orthorhombic TaMoIr3Co3 [Amm2], +1.5% biaxial strain in the (010) plane, other dimensions held; DFT-PBEsol; computed band gap: 0.00 eV
tetragonal Sr2GaNbO6 [P4/mmm]; SevenNet-l3i5 (machine-learned potential); bulk modulus: 153 GPa
Li6AsPO8 [P23]; DFT-PBEsol; volume: 9.9 Å³ per atom
β-Sn3N4 [P63/m]; PET-MAD-S 1.6 (machine-learned potential); bulk modulus: 116 GPa [observed: Sn3N4 (Fd-3m): bulk modulus = 158 GPa (powder, high-pressure X-ray diffraction in argon)]
tetragonal TiNi15Al4 [P4/mmm]; LAK (remark: doubtful); density of states within about 0.4 eV of the Fermi level: 0.782 states/eV per atom
TiWRu2 [P4/mmm]; DFT-PBEsol; bulk modulus: 280 GPa
Zn2PbBi [Pm]; DFT-PBEsol; volume: 23.1 Å³ per atom
monoclinic LaScO3 [C2/m]; DFT (LDA) (remark: doubtful); mean electron mass: 2.42 electron masses
SrTiO3 [P4mm]; DFT-PBE; lowest optical phonon at the zone centre (negative if imaginary): -67.46 cm⁻¹
pyrochlore Y2Ge2O7, -1.2% uniaxial strain along [111]; LAK; computed smallest direct gap: 4.714 eV
trigonal Mg3Zn5S7Se [P3m1], -2% biaxial strain in the (11-20) plane; DFT-PBEsol; lattice constant a: 3.848 Å; lattice constant c: 24.97 Å; density: 3.577 g/cm³; mean distance to the nearest neighbour: 2.337 Å; shortest distance from Mg to its first shell of neighbours: 2.386 Å; longest distance from Mg to its first shell of neighbours: 2.424 Å
Cs2FeGaS4 [C2], +1.5% biaxial strain in the (001) plane; DFT (LDA); longest distance from S to its first shell of neighbours: 2.268 Å; strain normal to the (001) plane: -0.577 %
rhombohedral PbZnSSe [R3m]; PET-OMat-S (machine-learned potential); lowest optical phonon at the zone centre (negative if imaginary): 36.99 cm⁻¹
monoclinic Pt7NiGe4Si4 [Pm], +1.5% biaxial strain in the (001) plane; DFT-PBE; volume: 16.0 Å³ per atom
tetragonal CoPdGe [P4/nmm]; DFT-PBEsol; net moment: 0.14 μB per atom
tetragonal Ca2TiSnO6 [P4/mmm]; rigid-ion Morse (force field); lowest optical phonon at the zone centre (negative if imaginary): 72.54 cm⁻¹
rhombohedral Ga3B2P3Sb2 [R3m]; PET-OMAD-S (machine-learned potential); elastic constant C44: 34.25 GPa
LaCu4Al8 [I4/mmm]; PET-MAD-S 1.6 (machine-learned potential); shear modulus (Hill average): 56.48 GPa; Young's modulus (Hill average): 139.0 GPa; elastic constant C11: 172.7 GPa; elastic constant C12: 46.21 GPa; elastic constant C13: 45.99 GPa; elastic constant C33: 153.9 GPa
tetragonal Sn2SSe [P4/mmm]; SevenNet-0 (machine-learned potential); lowest optical phonon at the zone centre (negative if imaginary): -121.7 cm⁻¹
monoclinic MnFe2CoNi8 [C2/m], +1% uniaxial strain along [100]; DFT-PBE; lattice constant a: 8.808 Å; lattice constant b: 4.986 Å; lattice constant c: 6.139 Å; density: 8.564 g/cm³; mean distance to the nearest neighbour: 2.486 Å; shortest distance from Mn to its first shell of neighbours: 2.493 Å
orthorhombic TbCrSe3 [Pnma]; DFT-PBE; lattice constant a: 8.347 Å; lattice constant b: 3.887 Å; lattice constant c: 13.27 Å
cubic ZnInGe [F-43m]; DFT-PBE; density of states within about 0.2 eV of the Fermi level: 0.532 states/eV per atom; mean Fermi velocity: 8.875 10⁵ m/s
Sn2STe [Cm]; DFT-PBE (remark: doubtful: the gap is so narrow that the bands may be crossed or inverted); computed smallest direct gap: 0.061 eV
monoclinic Sr2Ti2Ir4Ga [C2/m]; DFT-PBE; volume: 21.6 Å³ per atom
MoSTe [P-3m1], -0.8% biaxial strain in the (0001) plane; GW (G0W0@LDA); computed smallest direct gap: 1.655 eV
tetragonal Ba2TiSnO6 [P4/mmm]; rigid-ion Morse (force field); volume: 13.4 Å³ per atom
BiSbSe3, freestanding sheet; rev-vdW-DF2; computed band gap: 0.72 eV
tetragonal GeO [P4/nmm]; r2SCAN+rVV10; lowest optical phonon at the zone centre (negative if imaginary): 128.6 cm⁻¹
rock-salt ZnTe [Fm-3m]; WC; volume: 22.5 Å³ per atom [observed: ZnTe (F-43m): volume = 28.22 Å³/atom (diffraction)]
hexagonal La2O3, -4.5% biaxial strain in the (11-20) plane; DFT-PBEsol; strain normal to the (11-20) plane: 4.893 %
rhombohedral Sr2Hg4CdIn [R-3m], +0.8% uniaxial strain along [1-100]; DFT-PBEsol; volume: 25.4 Å³ per atom
trigonal WMoN2 [P-3m1], -1% biaxial strain in the (0001) plane; DFT-PBE; volume: 10.0 Å³ per atom